Computed values

pyrite-type PtBi2 (Pa-3) by GGA-PBEsol → lattice constant a 6.722 Å, density 13.40 g/cm³, mean distance to the nearest neighbour 2.777 Å, shortest distance between two atoms 2.777 Å [observed: a = 6.696 Å (cubic beta phase, single crystal, X-ray diffraction), density 13.526 g/cm³ (pyrite, 298 K)]
S (sulfur) (No. 152), neutral F at an interstitial site, relative to the pure elements, supercell of 24 atoms by GGA-PBEsol → formation energy -0.95 eV
Ca2Mg4AsBi3 (No. 156) by r²SCAN → formation energy -0.79 eV/atom
Al3GaSe4, atomically thin sheet by GGA-PBE (remark: doubtful) → electron affinity 3.67 eV
Al4Sb3As (No. 215) by LDA → hole mass (harmonic mean over directions) 0.189 m_e, shear modulus (Hill average) 34.43 GPa, Young's modulus (Hill average) 86.72 GPa, highest zone-centre vibration of the computed cell 360.0 cm⁻¹, energy of mixing from AlAs and AlSb in the F-43m structure 23.54 meV/atom
MgZnSe2 (R3m), (11-20) surface, 6.1 Å film by GGA-PBEsol → electron affinity 3.56 eV
Fe2TeSe (R-3m) by RPBE (remark: doubtful) → density of states within about 0.2 eV of the Fermi level 1.210 states/eV per atom, mean Fermi velocity 2.216 10⁵ m/s
LaNiGa2 (No. 65), (100) face, 10.7 Å slab by PET-OMat-S (machine-learned potential) → surface energy 1.02 J/m2
HfNiSi2 (No. 31), (100) face, 3.8 Å slab by GGA-PBEsol → surface energy 1.71 J/m2
InAl2BP4 (P3m1), (11-20) surface, 9.4 Å film by MS2 → computed smallest direct gap 1.315 eV
Ta2O5 (tantalum pentoxide) (No. 65), (010) face, 6.6 Å slab by r²SCAN → electron affinity 3.50 eV [observed: Ta2O5 (phase not stated): electron affinity 3.2 eV]
Ta3B4 (No. 71), neutral Ta vacancy defect (7-fold site), cell size N_atoms = 35 by r²SCAN → mean outward shift of the defect site's first shell of neighbours -0.034 Å, largest shift of a host atom 0.079 Å
In4GaAlAs2P4 (No. 8) by HSEsol → computed band gap 1.13 eV
chalcopyrite ZnSnP2 (I-42d), (110) surface, 8.0 Å film by GGA-PBE (remark: doubtful: it includes the strain energy of another functional's geometry) → surface energy 0.74 J/m2
HfTiO4 (hafnium titanate) (No. 12), (001) face, 6.5 Å slab by GGA-PBE → surface energy 0.46 J/m2
GeSi2 (No. 164), neutral Si vacancy defect (next to 1 Ge and 3 Si), 24-site supercell, μ_Si at the Si-rich limit by SevenNet-0 (machine-learned potential) → formation energy 1.08 eV
Ba2LaNbO6 (No. 12), (010) face, 6.1 Å slab by GGA-PBEsol → ionization potential 4.65 eV
WMoSe4 (No. 51), atomically thin sheet, 2-layer stack by LDA → electron affinity 4.16 eV
HfTiN2 (No. 123), substitutional C impurity at the N site (next to 2 Hf and 4 Ti), with 12.5% carbon by GGA-PBEsol → lattice constant a 3.102 Å, lattice constant c 4.382 Å, mean distance from the doped site to its 6 nearest neighbours 2.152 Å, change in volume per atom 0.902 %
matlockite-type BaFBr (No. 129), neutral F vacancy defect, cell size N_atoms = 24 by HSE06@PBE → computed widest gap near the Fermi level 4.269 eV, computed gap between filled and empty levels 1.091 eV, largest spin moment on one atom 0.028 μB [observed: undoped BaFBr (P4/nmm): optical gap 7.6 eV (excitation spectrum threshold)]
monoclinic hafnium oxide, (001) face, 5.2 Å slab by AM05 → ionization potential 6.95 eV
SnSiO4 (C2), (100) surface, 5.0 Å film by MACE-MPA-0 (machine-learned potential) → surface energy 1.11 J/m2
rock-salt europium monoxide, (110) face, 8.8 Å slab by r²SCAN → largest spin moment on one atom 6.673 μB
rhombohedral molybdenum diboride, (11-20) face, 6.0 Å slab by LDA (remark: doubtful: it includes the strain energy of another functional's geometry) → surface energy 3.54 J/m2